Within DFT-PBEsol, zinc blende boron phosphide (+2.4% uniaxial deformation along [111], cell otherwise fixed) is found to have a theoretical direct band gap of 2.985 eV. Measurements on BP (F-43m) find a smallest direct gap of 4.25 eV (film, photo- and electroreflectance).
Within GW (G0W0@PBE), KF (potassium fluoride) [Fm3̄m] is found to have a theoretical direct band gap of 9.817 eV. Experiment gives it a band gap of 11.0 eV.
Within hybrid DFT (HSE06), CdHgS2 [P3m1] is found to have a theoretical direct band gap of 0.885 eV.
Within DFT-PBEsol, zinc blende beryllium telluride (biaxial ε∥ = +0.8%, (001) plane) is found to have a theoretical direct band gap of 3.532 eV. Experiment gives unstrained BeTe (zinc blende, F-43m) a smallest direct gap of 4.1 eV (300 K, optical reflection).
hexagonal cadmium sulfide (biaxial ε∥ = +1%, (0001) plane) was studied in PBE0@PBE, where its theoretical direct band gap equals 2.811 eV. Experimentally, unstrained CdS (wurtzite, P63mc) has a band gap of 2.42 eV (at Γ).
Within GW (G0W0@PBE), GaAl₂N₃ (gallium aluminum nitride) [P3m1] is found to have a theoretical direct band gap of 4.420 eV. As measured, GaAl2N3 (alloy, P63mc) has a band gap of 4.87 eV (film, optical transmittance and reflectance).
BeZnSe₂ (beryllium zinc selenide) [R3m] was studied in HSE06@PBE, where its theoretical direct band gap equals 3.396 eV.
Within DFT-PBEsol, Li₂CN₂ (lithium cyanamide) [I4/mmm] (P = 9 GPa) is found to have a theoretical direct band gap of 3.811 eV.
Within HSE06@PBE, AlBN₂ [P4̄m2] (under biaxial strain of +4.5% in the (001) plane, other dimensions fixed) is found to have a theoretical direct band gap of 4.230 eV.
Within HSE06@PBE, intermetallic LiBaBi [P6₃/mmc] (fixed LiBaSb cell) is found to have a theoretical direct band gap of 1.097 eV.
wurtzite ZnO [P63mc] (-0.8% biaxial strain in the (0001) plane) was studied in PBE0@PBE, where its theoretical direct band gap equals 3.280 eV. Experimentally, unstrained ZnO (P63mc) has a band gap of 3.2 eV (bulk).
Pb₂SnS₂Se [P3̄m1] was studied in rev-vdW-DF2 (remark: doubtful: the gap is so narrow that the bands may be crossed or inverted), where its theoretical direct band gap equals 0.134 eV.
ordered Mg₀.₅Zn₀.₅Se [R3̄m] was studied in HSE06@PBE, where its theoretical direct band gap equals 1.522 eV.
Within mBJ, RbYS₂ (rubidium yttrium sulfide) [R3̄m] (under biaxial strain of -3% in the (0001) plane, other dimensions fixed) is found to have a theoretical direct band gap of 3.685 eV.
YGaN₂ (yttrium gallium nitride) [P4̄m2] (fixed InGaN₂ cell) was studied in DFT (LDA), where its theoretical direct band gap equals 1.723 eV.
Within PBE0, cubic cadmium telluride (P = 4 GPa) is found to have a theoretical direct band gap of 2.409 eV. Experimentally, CdTe (sphalerite, F-43m) at ambient pressure has a band gap of 1.5 eV (at Γ).
InI (indium(I) iodide) [Cmcm] (P = 2 GPa) was studied in PBE0, where its theoretical direct band gap equals 1.725 eV.
Within MS2, BaCd2Sb2 [P-3m1] (remark: doubtful: the gap is so narrow that the bands may be crossed or inverted) is found to have a theoretical direct band gap of 0.126 eV.
2H-SiC [P63mc] (+1.5% biaxial strain in the (10-10) plane) was studied in HSE06@PBE, where its theoretical direct band gap equals 5.009 eV. In the lab, unstrained SiC (cubic, F-43m) shows a smallest direct gap of 6.0 eV (300 K).
Cu₂InGaO₄ (copper indium gallium oxide) [R3̄m] was studied in HSEsol, where its theoretical direct band gap equals 2.938 eV.
antifluorite Li2Te [Fm-3m] (at 4.5 GPa) was studied in HSE06@PBE, where its theoretical direct band gap equals 4.610 eV.
Within SCAN, Sr₂NH (strontium nitride hydride) [R3̄m] is found to have a theoretical direct band gap of 2.095 eV.
Within GLLB-SC, layered lithium cobalt oxide [R3̄m] (under biaxial strain of +2.4% in the (0001) plane, other dimensions fixed) is found to have a theoretical direct band gap of 2.498 eV.
Within GW (G0W0@PBEsol), InBN₂ [P4̄m2] (biaxial ε∥ = -1%, (001) plane) is found to have a theoretical direct band gap of 1.630 eV.